Computed values

formula	space group	system	method	remark	result	experiment
Ni₃Sn (0001) surface	#194	8.4 Å thick film	DFT-PBEsol	-	work function 4.84 eV	-
In₂ScSbSe₃Te₃	#44	-	DFT-PBE	doubtful: it includes the strain energy of another functional's geometry	formation energy -0.43 eV per atom	-
Ti₃CN₂	#71	-	DFT-PBEsol	-	formation energy -1.66 eV per atom	-
Rb₂Sn₂O₃	#166	-	DFT-r2SCAN	-	volume 23.3 Å³ per atom	volume 23.07 Å³/atom (diffraction)
ZrTiN₂	#187	-	DFT-r2SCAN	-	volume 10.8 Å³ per atom	-
alpha-elemental gallium	-	-	DFT-PBE	-	density of states within about 0.2 eV of the Fermi level 0.205 states/eV per atom	-
Si₇C₃Ge₄	#160	neutral C vacancy (site 2 of 3), pure-element reservoirs, 42-atom supercell	DFT-r2SCAN	doubtful: it includes the strain energy of another functional's geometry	formation energy -0.24 eV	-
Cs₂LiGaH₅F	#8	-	DFT-PBEsol	-	mean electronic relative permittivity 3.408; long-wavelength refractive index (mean over directions) 1.846	-
wurtzite cadmium(II) telluride (101̄0) surface	#186	16.2 Å thick film	PW91	-	ionization potential 5.27 eV	CdTe (phase not stated): ionisation energy 5.78 eV (p-type, quoted as hole affinity)
InGa₃Se₄	#156	Bi-for-Se substitution (site 3 of 4), site fraction 1/16	PBE+D3(BJ)	-	lattice constant a 3.877 Å; lattice constant c 15.95 Å; mean distance from the doped site to its 3 nearest neighbours 2.683 Å; change in volume per atom 1.186 %	-
hexagonal close-packed aluminium	-	-	DFT-PBE	doubtful	density of states within about 0.4 eV of the Fermi level 0.448 states/eV per atom	-
Zr₃SiO₈	#65	Sb-for-Zr substitution (site 2 of 2), site fraction 1/6	DFT-PBEsol	doubtful	net spin moment of the cell 0.258 μB; largest spin moment on one atom 0.061 μB	-